Computed values

Within r²SCAN, Ta2NbPO10 (space group Pm) (on the lattice of Ta2NbVO10) is found to have a computed minimum direct energy gap of 2.105 eV. Within r²SCAN, ThIr2Si2 (space group P4/nmm) (remark: without LO-TO splitting) is found to have an ω_max(Γ) of 434 cm-1. When SnO2 (P42/mnm) is measured, the band gap is 3.6 eV (300 K, optical). SnO2 (space group P63/mmc) was studied in HSE06@PBE, where its computed energy band gap equals 3.5 eV. Within revPBE+D3(BJ), hcp gold (space group P63/mmc) is found to have an average DOS within approximately ±0.2 eV of the Fermi level of 0.294 states/eV per atom and a Fermi-surface average of vF of 13.07 10⁵ m/s. trigonal CaCuAlSb2 (space group P3m1) ((0001) biaxial strain, ε = +1.5%) was studied in AM05, where its average DOS within approximately ±0.2 eV of the Fermi level equals 0.098 states/eV per atom. orthorhombic ordered Ga0.2Al0.8P (space group Imm2) (uniaxial strain ∥ [010]: -1%) was studied in PBE+D3(BJ), where its hole effective mass (harmonic mean over directions) equals 0.326 mₑ. In experiments on ZnO (Fm-3m), the bulk modulus is 191 GPa (powder, 300 K, X-ray P-V-T Birch-Murnaghan fit). rocksalt zinc monoxide (space group Fm-3m) was studied in AM05 (remark: doubtful: the result may have an error that comes from the set-up or the analysis), where its K0 equals 164 GPa. As measured, Fe3Pt (Pm-3m) has a volume of 12.97 Å³/atom (diffraction). Within PBE, L12-ordered Fe3Pt is found to have a cell volume per atom of 13 A^3/atom. Y3ScNi4Sb4 (space group P-43m) was studied in PBEsol, where its cell volume per atom equals 20 A^3/atom. Measurements on LiNbO3 (R3c) find a smallest direct gap of 3.8 eV (single crystal, optical absorption). trigonal lithium metaniobate was studied in PBE, where its computed minimum direct energy gap equals 3.559 eV. Within PBE+U, orthorhombic Na2YMnF7 (space group Imma) is found to have a heat of formation of -3.5 eV atom⁻¹. Within MACE-MPA-0 (machine-learned potential), rhombohedral Co3Pt3Cu2 (space group R3m) is found to have a K0 of 200 GPa. Within r²SCAN, a free-standing 2D crystal of ordered W0.5Mo0.5SSe (strained -0.8% along both in-plane axes) is found to have an ionization potential (IP) of 5.6 eV. Within PET-OMat-S (machine-learned potential), 2H-metallic silver (remark: without LO-TO splitting) is found to have an ω_max(Γ) of 158 cm-1. CsRbPb2I6 (space group P4/mmm) (at 6 GPa) was studied in PET-MAD-S 1.6 (machine-learned potential), where its cell volume per atom equals 41 A^3/atom. DyFe4Al8 (space group I4/mmm) was studied in PBE, where its cell volume per atom equals 15 A^3/atom.